DFT results

cubic cesium silver bismuth chloride was studied in LAK, where its elastic constant C33 equals 49.5 GPa, its elastic constant C44 equals 7.6 GPa and its elastic constant C66 equals 7.6 GPa. Measurements on it find a C44 of 8.55 GPa (single crystal, 293 K, Brillouin light scattering).